Calculated properties

formula & space group & case & functional & remark & result & experiment \\
\hline
K2BaMnV2O8 & P-3m1 & - & HSE06 hybrid DFT & - & net spin moment 0.36 μ_B/atom & - \\
Fe3MnSi4 & R3 & - & PET-OMat-S (machine-learned potential) & - & modulus of rigidity (Hill average) 138.8 GPa; polycrystalline Young's modulus (Hill) 342.1 GPa; elastic constant C$_{11}$ 412.1 GPa; elastic constant C$_{12}$ 122.3 GPa; elastic constant C$_{13}$ 111.3 GPa; elastic constant C$_{33}$ 401.0 GPa & - \\
CuAl2-type BCr$_2$ & - & - & r²SCAN+rVV10 & - & electronic density of states near the Fermi level (within about 0.2 eV) 0.741 states/eV per atom & - \\
BiInSn & Pnma & (010) biaxial strain, ε = +0.5% & DFT (PBEsol) & - & V/N 28.4 Å^3/atom & - \\
Ca$_2$Te$_3$Y & P$\bar{3}$m1 & - & DFT-LDA & - & elastic constant C$_{33}$ 82.01 GPa; elastic constant C$_{44}$ 45.86 GPa; VRH Poisson's ratio 0.249; longitudinal wave speed c$_L$ in a polycrystal 4.261 km/s; isotropic aggregate V$_S$ 2.463 km/s; elastic Debye temperature θ$_D$ 265.1 K & - \\
CoHfSi$_2$Ta & I$\bar{4}$m2 & - & r2SCAN meta-GGA & - & electronic density of states near the Fermi level (within about 0.2 eV) 0.609 states/eV per atom; spin polarization near the Fermi level 26.67 %; largest single-site spin moment (m$_{max}$) 1.537 Bohr magnetons & - \\
WMoS4 & P-6m2 & - & HSE06+D3(BJ) & doubtful: it includes the strain energy of another functional's geometry & ΔE$_f$ -1.01 eV atom⁻¹ & - \\
LiO$_3$Sb & R$\bar{3}$c & - & PBEsol+U & - & V/N 10.5 Å^3/atom & LiO3Sb (Pnna): volume 10.78 Å³/atom (diffraction) \\
FeB-type SiTi & Pnma & strained +3.6% in shear between [001] and [100] & HSE06 hybrid DFT & - & calculated E$_{gap}$ 0.00 eV & unstrained SiTi (Pnma): band gap 0 eV (metallic, no gap) \\
Ca$_2$GeSe$_8$SnSr$_4$ & C2/m & - & r2SCAN meta-GGA & - & density 4.580 g/cm³; average nearest-neighbor distance 3.011 Å; a 14.92 Å; unit-cell edge length b 8.629 Å; unit cell dimension c 8.632 Å; conventional unit cell angle β 125.1 degrees & - \\
CoGa$_2$Zr & Cmcm & - & HSE06 hybrid DFT & without LO-TO splitting & highest Γ-point phonon frequency 269 1/cm & - \\
Hf$_2$S$_5$Se$_3$Ta$_2$ & P3m1 & - & HSE06+D3(BJ) & - & electronic density of states near the Fermi level (within about 0.4 eV) 0.261 states/eV per atom & - \\
HfS$_3$SnTe & - & 2D sheet & DFT-LDA & - & calculated E$_{gap}$ 0.00 eV & - \\
LuOPV & Pmma & - & r²SCAN+D3(BJ) & - & ΔE$_f$ -1.94 eV atom⁻¹ & - \\
β-Li$_3$O$_4$Ta & - & -3% [100] uniaxial strain & HSE06 hybrid DFT & - & a 8.239 Å; unit-cell edge length b 8.591 Å; unit cell dimension c 9.310 Å; density 5.970 g/cm³; average nearest-neighbor distance 1.964 Å; shortest Li nearest-neighbour distance 2.013 Å & Li3O4Ta (C2/c): a = 8.508, b = 8.516, c = 9.338 Å (diffraction, on the paper's own axes) \\
B2 OZn & - & - & revTPSS & - & V/N 9.3 Å^3/atom & OZn (P63mc): volume 11.90 Å³/atom (293 K, diffraction) \\